| crystal | symmetry | system | theory | remark | result | expt. |
|---|---|---|---|---|---|---|
| TiBiSc2O6 | R32 | at 6 GPa | AM05+U | - | maximum spin magnetic moment on a single atom 0.440 μB | - |
| BaPtP | P2_13 | +3% uniaxial strain along [111] | DFT (PBEsol) | - | average volume per atom 23.4 Å^3/atom | - |
| NbMoB4 | Pmmm | - | DFT-LDA | - | D(E) averaged from about 0.2 eV below to about 0.2 eV above EF 0.398 states/eV per atom | - |
| WAg | Cmmm | at 7.5 GPa | revPBE | - | D(E) averaged from about 0.2 eV below to about 0.2 eV above EF 0.624 states/eV per atom; average Fermi velocity 5.849 10⁵ m/s | - |
| Ga3AlN3P | P3m1 | - | DFT-LDA | - | formation energy -0.62 eV atom⁻¹ | - |
| CaBi2SnO6 | R-3 | +0.75% biaxial strain in the (0001) plane | MACE-MPA-0+D3(BJ) (machine-learned potential) | - | average volume per atom 15.3 Å^3/atom | - |
| TiW | Cmmm | - | EAM (force field) | - | lowest ω_opt(Γ) (< 0 if imaginary) 99.43 cm^-1 | - |
| GaTe | - | 2D sheet | DFT (PBE) | - | average nearest-neighbour interatomic distance 2.587 angstrom; thickness excluding van der Waals radii 5.018 angstrom; a-axis lattice constant 4.133 angstrom; average distance from the Te site to its 3 nearest neighbors 2.705 angstrom | - |
| ordered Sn0.5Si0.5O2 | C2 | +3% biaxial strain in the (100) plane | DFT (PBE) | - | calculated Eg^dir 2.265 eV | - |
| Fe2SbO5 | I4_1/amd | - | DFT (PBE) | - | maximum spin magnetic moment on a single atom 3.516 μB | - |
| ZrN | P63/mmc | on the lattice of NbN | AM05 | - | calculated electronic band gap 0.00 eV | unstrained ZrN (Fm-3m): band gap 0 eV (a metal, no gap) |
| ordered In0.4Ga0.6Sb | C2 | - | SevenNet-l3i5 (machine-learned potential) | - | average volume per atom 32.3 Å^3/atom | - |
| TiNb3Co4 | P4/mmm | - | DFT (PBE) | - | D(E) averaged from about 0.2 eV below to about 0.2 eV above EF 0.905 states/eV per atom; spin polarisation near the Fermi level 38.78 %; maximum spin magnetic moment on a single atom 1.316 μB | - |
| WTeMo2O12 | Cm | -1.5% biaxial strain in the (001) plane, other dimensions held | HSE06@PBE | - | calculated electronic band gap 2.76 eV | - |
| Nb2V2CN3 | Imm2 | +3% uniaxial strain along [001] | r2SCAN+rVV10 | - | D(E) averaged from about 0.2 eV below to about 0.2 eV above EF 0.494 states/eV per atom; strain energy Es 12.55 meV per atom; σ_uniaxial (tensile > 0) 13.65 GPa | - |
| Li8HfO6 | R-3 | +1.2% biaxial strain in the (0001) plane | r2SCAN meta-GGA | - | hole effective mass mh* harmonically averaged over directions 1.291 mₑ | - |
| B2 AuCd | Pm-3m | -0.5% biaxial strain in the (110) plane | DFT-LDA | - | calculated electronic band gap 0.00 eV | - |
| In3Ga2AlN6 | P3m1 | +0.5% uniaxial strain along [0001] | DFT (PBEsol) | - | a-axis lattice constant 3.330 angstrom; unit-cell edge length c 16.60 angstrom; mass density 6.198 g/cm^3; average nearest-neighbour interatomic distance 2.006 angstrom; smallest first-neighbour distance of nitrogen 1.887 angstrom; maximum first-shell bond length around nitrogen 2.175 angstrom | - |
| cubic CdS | F-43m | -0.75% biaxial strain in the (111) plane | DFT (PBE) | - | strain energy Es 0.857 meV per atom; average in-plane normal stress (+ tensile, − compressive) -0.711 GPa | - |
| Mo2RuCuAl8 | Pmm2 | -1% biaxial strain in the (001) plane | DFT (PBE) | - | D(E) averaged from about 0.4 eV below to about 0.4 eV above EF 0.466 states/eV per atom | - |
| Ge3Si11 | Imm2 | at 3 GPa | SevenNet-l3i5 (machine-learned potential) | - | average volume per atom 20.4 Å^3/atom | - |
| YTiAl2O6 | I-42m | - | DFT (PBE) | - | average volume per atom 9.8 Å^3/atom | - |
| SiO2 | C2 | - | DFT (PBE) | - | total (electronic + ionic) dielectric constant 3.5 | SiO2 (amorphous, vitreous silica): static permittivity 4 |
| Ga2AlNSb2 | I-4m2 | - | r2SCAN meta-GGA | - | calculated electronic band gap 0.00 eV | - |
| ordered Ge0.5Si0.5O2 | C2 | +0.75% biaxial strain in the (001) plane | DFT (PBEsol) | - | maximum first-shell bond length around germanium 1.773 angstrom; lattice strain perpendicular to the (001) planes -0.218 % | - |
| YGaN2 | P-4m2 | - | DFT-LDA | - | average volume per atom 14.2 Å^3/atom | - |
| LuScTa2O8 | P2 | -1.5% biaxial strain in the (001) plane | DFT (PBEsol) | - | me* 1.47 mₑ | - |
| ordered Zr0.5Ti0.5Ge | Pmma | - | PET-OMat-S (machine-learned potential) | - | average volume per atom 17.9 Å^3/atom | - |
| InAl2P2As | Imm2 | - | DFT (PBEsol) | - | formation energy -0.40 eV atom⁻¹ | - |
| LaCuOS | P4/nmm | - | DFT (PBEsol) | without LO-TO splitting | highest optical phonon frequency at Γ 464 cm^-1 | - |
| Cs2InBiBrCl5 | I4mm | -0.75% uniaxial strain along [001] | DFT (PBE) | - | hole effective mass mh* harmonically averaged over directions 0.176 mₑ; strain energy Es 0.245 meV per atom; σ_uniaxial (tensile > 0) -0.207 GPa | - |
| CuAuSn8 | C222 | - | DFT (PBE) | doubtful | D(E) averaged from about 0.2 eV below to about 0.2 eV above EF 0.487 states/eV per atom | - |